Calculated properties

Q: What does GGA-PBEsol give for hexagonal LaZnSi (space group P-6m2)?
A: The formation energy per atom is -0.65 eV per atom.

Task: estimate the rMS-RPBEl result for monoclinic ZrS₃ (zirconium trisulfide) (space group P2₁/m) (remark: doubtful: it includes the strain energy of another functional's geometry).
Answer: formation energy per atom -1.16 eV per atom
Experiment gives it a formation enthalpy of -619.8 kJ/mol (powder, assessed value from Chemical Thermodynamics of Zirconium).

Task: estimate the MACE-MPA-0 (machine-learned potential) result for orthorhombic Cu₅AgZnO₈ (space group Immm).
Answer: formation energy per atom -0.74 eV per atom

Task: estimate the PET-OMat-S (machine-learned potential) result for orthorhombic MoCoSi (space group Pnma).
Answer: formation energy per atom -0.50 eV per atom

Q: What does GGA-PBEsol give for cubic CaMgAl₄ (space group F-43m)?
A: The formation energy per atom is -0.16 eV per atom.

Q: What does GGA-PBEsol give for triclinic ordered In₀.₅Al₀.₅Se (space group P-1)?
A: The formation energy per atom is -0.63 eV per atom.

Q: What does HSE06 hybrid DFT give for rhombohedral Ir₄Rh (space group R-3m) (remark: doubtful: it includes the strain energy of another functional's geometry)?
A: The formation energy per atom is 0.00 eV per atom.

Task: estimate the r2SCAN meta-GGA result for HfTiAu10Zn8 (space group I4/mmm).
Answer: formation energy per atom -0.30 eV per atom

Task: estimate the optPBE-vdW result for monoclinic IrCuS₃ (space group C2/m) (remark: doubtful: it includes the strain energy of another functional's geometry).
Answer: formation energy per atom -0.37 eV per atom

Task: estimate the HSE06 hybrid DFT result for MgAuO2 (space group Cmmm) (remark: doubtful: it includes the strain energy of another functional's geometry).
Answer: formation energy per atom -1.35 eV per atom

Q: What does r2SCAN meta-GGA give for Ti5NbIr6 (space group Immm)?
A: The formation energy per atom is -0.93 eV per atom.

Q: What does rev-vdW-DF2 give for Nb4SiBi2 (space group I4/mcm) (remark: doubtful: it includes the strain energy of another functional's geometry)?
A: The formation energy per atom is -0.15 eV per atom.